DFT results

Mo3WO12 (space group P1) / PET-OMAD-S (machine-learned potential) / average volume per atom: 13.5 Å^3/atom
VSi2 (space group Cmcm) / PBEsol (remark: without LO-TO splitting) / maximum zone-center phonon frequency (no LO-TO splitting): 454 cm^-1
MgZn2F6 (space group P-31m) / r²SCAN+rVV10 / average volume per atom: 11.0 Å^3/atom
Lu2ScS4 (space group Cm) / BEEF-vdW (remark: doubtful: it includes the strain energy of another functional's geometry) / formation enthalpy: -2.04 eV/atom
In3AlO6 (space group R3) / MACE-MPA-0 (machine-learned potential) (remark: without LO-TO splitting) / maximum zone-center phonon frequency (no LO-TO splitting): 607 cm^-1
LaCoSn5 (space group P4/mmm) / r²SCAN / lowest zone-center optical phonon frequency (negative if imaginary): -27.77 cm^-1
CrGeN2 (space group P6_3/mmc) / PBEsol+DMFT / calculated Eg: 0.00 eV
Ti3IrRhIn3 (space group P-6) / PBEsol / average volume per atom: 17.3 Å^3/atom
BaCaAuSb (space group F-43m) / PBEsol+D3 / directionally averaged hole effective mass (harmonic mean): 0.244 m₀
chalcopyrite AgInS2 (space group I-42d) / HISS / calculated Eg: 2.09 eV [experiment: band gap 1.87 eV (chalcopyrite, 300 K)]
TaTiMo2P4 (space group Pmm2) / HSE06 / calculated Eg: 0.00 eV
CrAu2Pd (space group P4/mmm) / HSE12 / net magnetic moment μ: 1.14 μ_B/atom
Fe2P (space group I4/mcm) / HSE06 / calculated Eg: 0.00 eV [experiment: Fe2P (P-62m): band gap 0 eV (metallic, no gap)]
Ta2CoIr3 (space group R-3m) / SevenNet-0 (machine-learned potential) / VRH shear modulus G: 60.83 GPa / VRH Young's modulus: 170.2 GPa / elastic stiffness coefficient c11: 365.5 GPa / elastic stiffness coefficient c12: 241.2 GPa / elastic stiffness coefficient c13: 228.8 GPa / elastic stiffness coefficient c33: 414.2 GPa
BeCuP (space group R-3m) / PET-OMAD-S (machine-learned potential) (remark: without LO-TO splitting) / maximum zone-center phonon frequency (no LO-TO splitting): 472 cm^-1
AcInTe2 (space group P21/m) / PBEsol / lowest zone-center optical phonon frequency (negative if imaginary): 44.49 cm^-1 / mean high-frequency relative permittivity: 14.52 / long-wavelength refractive index n∞ averaged over polarisation directions: 3.810
Pd5SnSe2 (space group I4/mmm), +3% biaxial strain in the (001) plane / LDA (VWN) / near-Fermi-level density of states (DOS, window half-width ≈ 0.2 eV): 0.524 states/eV per atom
In4N2PSb (space group Cm) / r²SCAN (remark: without LO-TO splitting) / maximum zone-center phonon frequency (no LO-TO splitting): 508 cm^-1
Al7As6Sb (space group R3m) / PET-OMAD-S+D3(BJ) (machine-learned potential) / VRH shear modulus G: 33.85 GPa / VRH Young's modulus: 87.27 GPa / elastic stiffness coefficient c11: 119.1 GPa / elastic stiffness coefficient c12: 46.19 GPa / elastic stiffness coefficient c13: 39.19 GPa / elastic stiffness coefficient c33: 133.2 GPa
NbNi2Si3 (space group Cm) / MS-B86bl / near-Fermi-level density of states (DOS, window half-width ≈ 0.4 eV): 0.380 states/eV per atom
MgZr3P (space group Pm-3m) / MACE-MPA-0 (machine-learned potential) / aggregate compressional wave velocity VP: 5.372 km/s / isotropic aggregate VS: 2.761 km/s / ΘD (elastic): 321.2 K
Sr2GeO4 (space group I4/mmm), +1.5% (001) biaxial strain / PBEsol (remark: without LO-TO splitting) / maximum zone-center phonon frequency (no LO-TO splitting): 570 cm^-1
Ga3Al3P4As2 (space group Pmm2) / DD-RSH-CAM / calculated Eg: 2.15 eV
GdPt5Al2 (space group I4/mmm) / PET-OMat-S (machine-learned potential) / formation enthalpy: -1.05 eV/atom